Benchmark for C4H7N3O5S (Cc)

Volume
- calculated, r²SCAN+D4: 9.44 Å³/atom
- calculated, r²SCAN+rVV10: 9.24 Å³/atom
- experiment: 9.59 Å³/atom (120 K, diffraction)